Simulation summary

## GaSe, sheet
PBE+D3(BJ) results
harmonic average of the effective mass of holes over crystal directions: 2.914 m_0

## Pd₇MnPr₂P₃ (space group I-4m2)
PBE results
a: 4.167 Å
length of lattice vector c: 26.41 Å

## Co3Zn2O8 (space group P63mc), -1% biaxial strain in the (0001) plane
r²SCAN results
total magnetic moment per atom: 0.23 μB/atom

## In₆Ag₄Rb (space group P-6m2)
PBEsol results
E_form: -0.09 eV/atom

## MnCoNi (space group P3m1), +3% biaxial strain in the (0001) plane, other dimensions held
MACE-MPA-0 (machine-learned potential) results
strain energy per atom: 17.88 meV/atom
avg. in-plane stress (+ = tension): 7.580 GPa

## NbTiSr₂O₆ (space group P4/mmm), +1% (001) biaxial strain
PBEsol results
mean atomic volume: 12.6 Å^3/atom

## zinc-blende CdS (space group F-43m)
SevenNet-l3i5 (machine-learned potential) results
remark: without LO-TO splitting
highest phonon wavenumber at q = 0 (without LO–TO splitting): 215 cm^-1
measured: CdS (F-43m): highest zone-centre phonon 246 cm⁻¹ (film, 4.1 nm, 100 K, in situ resonant Raman)

## GeSi2 (space group P-3m1)
GFN1-xTB (tight binding) results
remark: without LO-TO splitting
highest phonon wavenumber at q = 0 (without LO–TO splitting): 435 cm^-1

## CdBa₃P₂O (space group P4/mmm), at the lattice parameters of Ba₃ZnP₂O
PBEsol+U results
harmonic average of the effective mass of holes over crystal directions: 0.277 m_0

## Ga₃InO₆ (space group Cm)
PBE results
E_form: -1.68 eV/atom

## AlAs (aluminum arsenide), uniaxially strained by -2% along [111]
HSE06@PBE results
calculated energy gap: 1.98 eV
measured: unstrained AlAs (F-43m): band gap 2.2 eV (0 K)

## W₃Ta₂CN₄ (space group P-6m2), -2% (11-20) biaxial strain
r²SCAN results
strain perpendicular to the (11-20) plane: 1.432 %

## Cr₂RbO₆ (space group Fd-3m)
PET-OMat-S (machine-learned potential) results
mean atomic volume: 13.4 Å^3/atom

## CoFe (space group Pm-3m), at the lattice parameters of FePd
LDA results
largest on-site spin moment: 2.876 μ_B
measured: unstrained Fe0.5Co0.5 (alloy): ordered moment 2.9 μB (for Fe, neutron diffraction)

## IrMo (space group R-3m), +1.5% (0001) biaxial strain
PBEsol results
calculated energy gap: 0.00 eV
measured: unstrained IrMo (Pmma): band gap 0 eV (a metal, no gap)

## V₂CuAuS₄ (space group P-6m2)
PET-OMat-S (machine-learned potential) results
mean atomic volume: 16.6 Å^3/atom